Computed values

With r²SCAN, we obtain for Li6PO5F (space group F-43m) a volume per atom of 10.2 A^3/atom. With BLYP, we obtain for Ni3 S1 Se1 Tl2 (space group R3m) (remark: doubtful: it includes the strain energy of another functional's geometry) a ΔEf of -0.05 eV atom⁻¹. Experimentally, unstrained CrN (Fm-3m) has a volume of 8.92 Å³/atom (diffraction). Calculations on chromium mononitride (space group I4/mmm) (+2% biaxial strain in the (110) plane) with r²SCAN yield a volume per atom of 9.3 A^3/atom. With HSE, we obtain for Cu2 Se3 Si1 (space group Cc) a calculated minimum direct band gap of 1.523 eV. Calculations on Ru1 Ta1 (space group P4/nmm) with SCAN+rVV10 yield a calculated electronic band gap of 0.00 eV. With WC, we obtain for tantalum(V) oxide (space group C2/m) a harmonic average of the effective mass of holes over crystal directions of 1.240 mₑ. Calculations on Nb1 Pd1 S6 Ta1 (space group Cm) with r2SCAN+rVV10 yield a ΔEf of -1.05 eV atom⁻¹. Calculations on Ag1 I1 O2 Sr2 (space group R-3m) (on the lattice of Sr2AgO2Br) with HSE yield a calculated minimum direct band gap of 4.155 eV, a harmonic average of the effective mass of holes over crystal directions of 0.622 mₑ and a median optical transition energy of 8.510 eV. Calculations on Hf1 O3 Zn1 (space group R-3) (on the lattice of ZnTiO3) with r2SCANh yield a calculated electronic band gap of 5.86 eV. Calculations on ordered WTe0.75Se1.25 (space group Cm) with rev-vdW-DF2 yield a volume per atom of 22.5 A^3/atom. With DFT-LDA, we obtain for InGa3As2Bi2 (space group Pmm2) a volume per atom of 28.0 A^3/atom. Calculations on Al2 Co5 Ti3 (space group P4/mmm) (-1.2% biaxial strain in the (001) plane) with GGA-PBEsol yield a cell parameter a of 2.873 Å, a cell parameter along the c axis of 14.56 Å, a theoretical density of 6.802 g/cm3, a mean distance to the closest neighbouring atom of 2.491 Å, a minimum first-shell distance around Ti of 2.472 Å and a first-shell Ti bond distance (max.) of 3.059 Å.